AlB2N2P (space group P3m1) by PET-OMAD-S (machine-learned potential) -> softest optical mode frequency at q = 0 (negative if unstable) 112.5 cm^-1
tetragonal Ag5Mn2Sb (space group I4/mmm, #139), on the lattice of Pd5Mn2Sb by PBEsol+DMFT -> maximum long-time d-shell magnetic moment in the paramagnetic phase 3.662 Bohr magnetons, largest instantaneous d-electron local moment 3.767 Bohr magnetons
tetragonal ScFeO3 (space group P4mm, #99) by HSE -> calculated band gap 3.81 eV
triclinic C28H14S2 (space group P-1, #2) by DD-RSH-CAM -> calculated band gap 2.94 eV
trigonal Pt2Mg3 (space group P-3m1, #164) by AM05 -> stiffness matrix element C33 184.1 GPa, stiffness matrix element C44 38.68 GPa, polycrystalline Poisson's ratio ν (Hill average) 0.309, isotropic aggregate VP 4.201 km s⁻¹, aggregate shear-wave velocity VS 2.209 km s⁻¹, Debye temperature from elastic constants 278.9 K
rhombohedral LiZnIn2 (space group R-3m, #166) by GGA-PBEsol -> calculated band gap 0.00 eV
Zr6CN4O (space group C2), +1.5% biaxial strain in the (001) plane by r²SCAN -> a 5.727 Å, unit cell dimension b 9.939 Å, unit-cell edge length c 5.604 Å, ρ 6.987 g/cm3, avg. NN distance rNN 2.264 Å, min. C–1NN distance 2.243 Å
orthorhombic TaTiCo6 (space group Pmm2, #25) by MACE-MPA-0 (machine-learned potential) -> bulk modulus B0 198 GPa
trigonal Ba3FeSn2O9 (space group P-3m1, #164) by PET-OMat-S (machine-learned potential) -> cell volume per atom 14.3 Å³/atom
orthorhombic SiCN2 (space group Pmn2_1, #31) by r²SCAN+D3(BJ) -> a 2.630 Å, unit cell dimension b 4.422 Å, unit-cell edge length c 6.097 Å, ρ 3.190 g/cm3, avg. NN distance rNN 1.536 Å
BaGaO3 (space group Pm-3m) by GGA-PBEsol -> density of states within about 0.2 eV of the Fermi energy 1.119 states/eV per atom, isotropic shear modulus μ (Hill approximation) 47.85 GPa, Young's modulus (Voigt–Reuss–Hill average) 128.9 GPa, stiffness matrix element C11 218.4 GPa, stiffness matrix element C12 100.5 GPa, stiffness matrix element C44 41.60 GPa
TaC (space group P-62m) by r²SCAN -> density of states within about 0.2 eV of the Fermi energy 0.560 states/eV per atom
trigonal Mg2CdZnS4 (space group P3m1, #156), +2.4% biaxial strain in the (0001) plane, other dimensions held by DSH -> calculated lowest direct band-gap energy E_dir 3.625 eV
TiTa4W5 (space group P4/mmm) by PET-OMAD-S (machine-learned potential) -> cell volume per atom 16.3 Å³/atom
monoclinic CuPd4Se (space group C2/m, #12) by MACE-MPA-0 (machine-learned potential) -> isotropic shear modulus μ (Hill approximation) 29.07 GPa, Young's modulus (Voigt–Reuss–Hill average) 80.93 GPa, polycrystalline Poisson's ratio ν (Hill average) 0.392, isotropic aggregate VP 3.994 km s⁻¹, aggregate shear-wave velocity VS 1.683 km s⁻¹, Debye temperature from elastic constants 228.1 K
L10 CoPt, -1.5% biaxial strain in the (001) plane by DFT-LDA -> cell volume per atom 12.4 Å³/atom [experimental value: unstrained CoPt (P4/mmm): volume = 13.34 Å³/atom (diffraction)]
rhombohedral SiCl3 (space group R-3, #148), -0.8% biaxial strain in the (0001) plane by PBEsol+D3(BJ) -> calculated band gap 5.02 eV
orthorhombic AgC2N3 (space group Cmcm, #63) by TASK (remark: doubtful) -> hole effective mass (harmonic mean over directions) 1.053 m_e
Cs2SiF6 (space group Fm-3m) by GGA-PBEsol -> static εr 5.7
cubic TaW2Ru (space group Fm-3m, #225) by PET-MAD-S 1.6 (machine-learned potential) -> isotropic shear modulus μ (Hill approximation) 95.73 GPa, Young's modulus (Voigt–Reuss–Hill average) 254.1 GPa, stiffness matrix element C11 382.6 GPa, stiffness matrix element C12 175.8 GPa, stiffness matrix element C44 90.91 GPa, polycrystalline Poisson's ratio ν (Hill average) 0.327
cubic TiPt7 (space group Fm-3m, #225) by r²SCAN-L (remark: doubtful: it includes the strain energy of another functional's geometry) -> E_form -0.39 eV atom⁻¹
Y2Si2Se7 (space group C2/m) by MACE-MPA-0 (machine-learned potential) -> softest optical mode frequency at q = 0 (negative if unstable) -95.91 cm^-1
Ti2Co3Ir (space group R-3m), +2.25% shear strain between [11-20] and [0001] by r²SCAN -> avg. NN distance rNN 2.485 Å, min. Ti–1NN distance 2.733 Å, largest Ti–ligand distance in the first coordination shell 2.942 Å
monoclinic ordered In0.5Ga0.5Cl3 (space group C2, #5) by rev-vdW-DF2 -> E_form -1.23 eV atom⁻¹